{"compound": "TiPdSi", "space_group": "P-62m", "system": "Ta(Ti), 1 out of 9", "method": "r²SCAN", "length of lattice vector a [Å]": 6.406, "cell parameter along the c axis [Å]": 3.736, "⟨d⟩ from the doped site to its 11 NNs [Å]": 2.823, "relative change in mean atomic volume [%]": 0.161}
{"compound": "B6PAs3Sb2", "space_group": "P3m1", "system": "Bi substituting for As (site 1 of 3), 1 in 12", "method": "PBEsol+D3(BJ)", "remark": "doubtful: it includes the strain energy of another functional's geometry", "substitution energy E_sub [eV]": 2.05}
{"compound": "TiCuAl6", "space_group": "P4/mmm", "system": "W(Ti), 1 out of 4", "method": "SCAN", "mean density of states in a window of roughly ±0.4 eV centred on EF [states/eV per atom]": 0.500}
{"compound": "HfZrNbN3", "space_group": "P-6m2", "system": "V(Zr)^×, 48-atom supercell, elemental reference states", "method": "MS1", "remark": "doubtful: it includes the strain energy of another functional's geometry", "defect formation enthalpy ΔHf [eV]": 3.08}
{"compound": "Cs5AuO2Se", "space_group": "P4/mmm", "system": "Pb(Au), 1 out of 4", "method": "r2SCAN+rVV10", "cell spin magnetic moment [μ_B]": 1, "largest local spin magnetic moment μ_spin [μ_B]": 0.052}
{"compound": "Ta2AgF12", "space_group": "P-1", "method": "rVV10", "mean atomic volume [A^3/atom]": 14.7, "experiment": "volume = 14.84 Å³/atom (diffraction)"}
{"compound": "PtNiCu2", "space_group": "P4/mmm", "system": "neutral Pt vacancy, 32-atom cell", "method": "GGA-PBEsol", "mean density of states in a window of roughly ±0.4 eV centred on EF [states/eV per atom]": 1.302, "cell spin magnetic moment [μ_B]": 0.004, "largest local spin magnetic moment μ_spin [μ_B]": 0.001}
{"compound": "Y2TeS", "space_group": "R3m", "system": "(11-20) surface, 7.9 Å film", "method": "HSE", "mean density of states in a window of roughly ±0.2 eV centred on EF [states/eV per atom]": 0.545}
{"compound": "Zr4CoPt", "space_group": "P4/mcc", "method": "HSE03", "mean density of states in a window of roughly ±0.4 eV centred on EF [states/eV per atom]": 0.947}
{"compound": "InAlS3", "space_group": "Cmc21", "system": "2D form, thickness of 3 layers", "method": "TM", "theoretical energy gap [eV]": 2.48}
{"compound": "Cs2CuMnCl6", "space_group": "I4/mmm", "system": "neutral H interstitial, 30-atom cell", "method": "r²SCAN", "maximum atomic displacement in the host lattice [Å]": 0.536}
{"compound": "NiAuIn4", "space_group": "P4/mmm", "system": "(101)-oriented surface, 11.0 Å slab", "method": "r²SCAN", "work function [eV]": 4.11}